Compound; Space group; Case; Functional; Remark; Result; experimental value
Nb2CuCS2; P3m1; at 5 GPa; r²SCAN; -; dilatation ΔV/V -2.826 %; -
tetragonal Al₃Co₂Mg; P4/mmm; on the lattice of MgRu2Al3; WC; -; net spin moment 0.2 μ_B/atom; -
LaInSe2; P21; -; r²SCAN; -; calculated band gap 0.5 eV; -
hexagonal NiZrSi; P6₃mc; on the lattice of TiNiSi; PBEsol; -; "mean distance to the closest neighbouring atom 2.371 Å; mean distance between the zirconium site and the 14 closest atoms 2.745 Å"; -
rhombohedral GaSF; R3m; at 6 GPa; PET-OMAD-S+D3(BJ) (machine-learned potential); without LO-TO splitting; highest-frequency Γ mode without LO–TO splitting 626 cm-1; -
orthorhombic Ga₄BSb₅; Imm2; -; PBEsol; -; formation enthalpy 0.0 eV/atom; -
W2IrNi; Pmm2; -; SevenNet-l3i5 (machine-learned potential); -; bulk modulus B 287 GPa; -
rhombohedral PbSrF₆; R3̄; -; PBEsol; doubtful: two programs disagree under PBEsol; total (electronic + ionic) dielectric constant 18; -
orthorhombic WYO₄; Cmmm; -; r²SCAN; -; formation enthalpy -2.8 eV/atom; -
rock-salt GaN; -; -; PBEsol; -; V/N 9 A^3/atom; GaN (P63mc): volume 11.52 Å³/atom (diffraction)
cubic ZnCdNa₂F₆; Fm3̄m; -; PBEsol; -; "frequency of the lowest Γ-point optical mode (negative values denote imaginary frequencies) -134.7 cm-1; relative permittivity ε_r (electronic contribution, averaged over directions) 2.286; zero-frequency electronic refractive index (directional average) 1.512; optical birefringence (extraordinary minus ordinary) 0.000"; -
BeCd3Se4; I-42m; -; r²SCAN; -; total (electronic + ionic) dielectric constant 10; -
monoclinic NbMg₅O₆; C2/m; -; HISS; doubtful: a missing or small moment may come from starting with too little spin, or none; calculated band gap 0.0 eV; -
tetragonal BaLi₂P₂; I4/mmm; -; PET-OMAD-S (machine-learned potential); -; V/N 19 A^3/atom; -
NiAu3; P4/mmm; -4.5% biaxial strain in the (001) plane, other dimensions held; AM05; -; "N(E) within ~0.2 eV of E_F 0.511 states/eV per atom; ⟨v_F⟩ 5.847 10⁵ m/s"; -
IrB2; Pmmn; -; PBEsol; -; "N(E) within ~0.4 eV of E_F 0.273 states/eV per atom; polycrystalline shear modulus in the Voigt-Reuss-Hill approximation 105.6 GPa; E_VRH 283.1 GPa; Poisson's ratio (Voigt–Reuss–Hill average) 0.340; longitudinal acoustic velocity (polycrystalline average) 5.883 km/s; transverse wave speed c_T in a polycrystalline solid 2.897 km/s"; -